Rb$_3$TaO$_8$ in I-42m, no. 121; DFT-PBEsol; volume: 16.5 Å³ per atom [lab value: volume 16.76 Å³/atom (diffraction)]
3R-MoS$_2$, -3% biaxial strain in the (0001) plane, other dimensions held; PET-MAD-S 1.6+D3(BJ) (machine-learned potential); energy relative to the unstrained cell: 29.98 meV/atom; mean in-plane stress, positive in tension: -8.956 GPa
PdNi$_3$Ge$_4$ in Pm, no. 6; SevenNet-0 (machine-learned potential); volume: 14.4 Å³ per atom
Au$_3$Cu in Pm-3m, no. 221, -1% uniaxial strain along [001]; DFT-PBEsol (remark: without LO-TO splitting); top optical phonon: 169 cm⁻¹
FeCoPtNi in Pmmm, no. 47; vdW-DF-C09; net moment: 1.36 μB per atom [lab value: Fe0.25Co0.25Ni0.25Pt0.25 (alloy, Fm-3m): saturation moment per atom 1.456 μB (50 K, isothermal magnetization curve)]
FeGa$_2$S$_4$, isolated sheet; rSCAN (remark: not the ground state); net moment: 0.57 μB per atom
CrHfCN in Cm, no. 8; WC; largest spin moment on one atom: 1.948 μB
Pt$_3$TeO$_6$ in R3, no. 146; DFT-PBEsol; density: 10.34 g/cm³; mean distance to the nearest neighbour: 2.026 Å; lattice constant a: 5.094 Å; lattice constant c: 17.35 Å; mean distance from the Pt site to its 6 nearest neighbours: 2.199 Å
TiSTe, isolated sheet; DFT-r2SCAN; lowest optical phonon at the zone centre (negative if imaginary): 115.6 cm⁻¹
LaPd$_2$Ge$_2$ in I4/mmm, no. 139; WC; volume: 19.1 Å³ per atom
PbAl2ZrO6 in R32; DFT-PBE; hole mass (harmonic mean over directions): 1.354 m_e
Cs$_4$SnPb$_3$Br$_{12}$ in Im-3m, no. 229; MACE-MPA-0 (machine-learned potential); lowest optical phonon at the zone centre (negative if imaginary): -27.31 cm⁻¹
HgZn$_3$Se$_4$ in Cm, no. 8, on the lattice of HgZn3S4; DFT (LDA) (remark: doubtful: the cells may differ in a second way, such as a distortion that only some of them made, so their differences needn't come from the stated change); hole mass (harmonic mean over directions): 0.468 m_e
layered hexagonal AlN, +1.2% uniaxial strain along [0001]; GW (G0W0 from PBE); calculated band gap: 4.64 eV [lab value: unstrained AlN (phase not stated): band gap 6.2 eV (extrapolated to 0 K, Varshni fit)]
W$_2$Mo$_3$N$_5$ in P-6m2, no. 187, +1.6% biaxial strain in the (0001) plane; DFT-r2SCAN (remark: doubtful); density of states within about 0.2 eV of the Fermi level: 0.584 states/eV per atom
Ag$_2$CuSn in P3m1, no. 156; DFT-PBE; energy of formation: 0.15 eV per atom
Ti$_3$V$_2$N$_5$ in R-3m, no. 166, at 15 GPa; MS2 (remark: doubtful); density of states within about 0.2 eV of the Fermi level: 0.434 states/eV per atom
PdFe in Pm-3m, no. 221; EAM (force field) (remark: not the ground state; without LO-TO splitting); top optical phonon: 226 cm⁻¹
KH$_2$PO$_3$Te in Cm, no. 8; DFT-PBEsol (remark: doubtful); hole mass (harmonic mean over directions): 1.626 m_e
Bi$_2$Sb$_2$Se$_3$STe$_2$ in R3m, no. 160; r²SCAN+rVV10 (remark: doubtful: it includes the strain energy of another functional's geometry); energy relative to the Pm order: -2.042 meV/atom
Ga$_2$AsSb in P-4m2, no. 115; DFT-PBE (remark: doubtful: the k-mesh, or the interpolation on it, may be too coarse); density of states within about 0.2 eV of the Fermi level: 0.370 states/eV per atom
MgCuClBr₃, two-dimensional (2D) nanosheet; BLYP; density of states within about 0.2 eV of the Fermi level: 0.393 states/eV per atom; spin polarisation near the Fermi level: -35.20 %; largest spin moment on one atom: 0.393 μB
SiGe in P6$_3$/mmc, no. 194; DFT-r2SCAN; volume: 17.8 Å³ per atom
GeSi$_2$N$_4$ in R3m, no. 160, +2.4% uniaxial strain along [1-100]; DFT-PBE (remark: doubtful); energy relative to the unstrained cell: 7.791 meV/atom